DFT results

1. YScAlInN₄ [Cm, monoclinic]: PET-MAD-S 1.6 (machine-learned potential) cell volume per atom 12.0 Å³ per atom
2. SnSe₂, two-dimensional crystal, at the lattice parameters of SnS₂: PBE+D3(BJ) valence band maximum below the vacuum level 5.47 eV
3. Sr₂TiRuO₆ [I4/m, tetragonal], +0.8% equibiaxial strain in (001): DFT-PBEsol cell volume per atom 11.9 Å³ per atom
4. cerussite (PbCO₃) [Pnma, orthorhombic]: r2SCAN+rVV10 average electron effective mass 0.61 m_e
5. ordered Ba₀.₇₅Sr₀.₂₅Te [Pm3̄m, cubic], uniaxially strained by -1% along [110]: HSE06@PBE calculated energy band gap 2.14 eV
6. GeSiO4 [C2]: vdW-DF-cx average electron effective mass 0.96 m_e
7. ZrO2 [P42/nmc], -3.6% biaxial strain in the (110) plane: DFT-PBE lowest optical phonon frequency at Γ (imaginary shown as negative) 128.6 cm-1, mean electronic dielectric constant ε_∞ 5.588, n_∞ (orientational average) 2.364 [experiment: ZrO2 (tetragonal, P42/nmc): refractive index 2.05 (film, visible region, approximate); unstrained ZrO2 (tetragonal, P42/nmc): electronic permittivity 4.9 (average over directions)]
8. ordered Si₀.₅Ge₀.₅ [P6₃mc, hexagonal], -3% equibiaxial strain in (112̄0): Tersoff (force field) (remark: without LO-TO splitting) top zone-centre optical mode 542 cm-1 [experiment: Si0.5Ge0.5 (diamond-type random alloy, Fd-3m): highest zone-centre phonon 490 cm⁻¹ (film, 300 K, Raman scattering)]
9. PdZn3 [P-6m2]: DFT (LDA) density of electronic states g(E) within roughly 0.2 eV on either side of the Fermi level 0.322 states/eV per atom, ⟨v_F⟩ 7.891 10⁵ m/s, Voigt–Reuss–Hill shear modulus 54.46 GPa, E_VRH 145.8 GPa, C11 212.5 GPa, C12 120.8 GPa
10. PbSnZr₂O₆ [P4/mmm, tetragonal]: SevenNet-l3i5 (machine-learned potential) (remark: without LO-TO splitting) top zone-centre optical mode 729 cm-1
11. CuInO₂ [Pna2₁, orthorhombic]: DFT (LDA) calculated energy band gap 0.43 eV
12. SrPbTi₂O₆ [P4/mmm, tetragonal], at the lattice parameters of SrCaTi₂O₆: SevenNet-0 (machine-learned potential) Voigt–Reuss–Hill shear modulus 97.97 GPa, E_VRH 251.5 GPa, C11 332.6 GPa, C12 123.9 GPa, C13 124.7 GPa, C33 330.8 GPa
13. Cs₂Pb₂Br₅I [Cmmm, orthorhombic], under biaxial strain of +1.6% in the (010) plane, other dimensions fixed: HSE06@PBE calculated smallest valence-to-conduction band gap at the same k-point 2.136 eV
14. Ge: DFT-PBE cell volume per atom 24.2 Å³ per atom [experiment: volume 22.64 Å³/atom (298 K, diffraction)]
15. HfSn₃O₈ [I4̄2m, tetragonal]: DFT-PBEsol E_form -2.14 eV atom⁻¹
16. RuNiGe₂ [Pmn2₁, orthorhombic], under 15 GPa: CHGNet 0.3.0 (machine-learned potential) (remark: doubtful: it relaxed to a cell whose proportions differ from the given one's by over 8%) cell volume per atom 13.3 Å³ per atom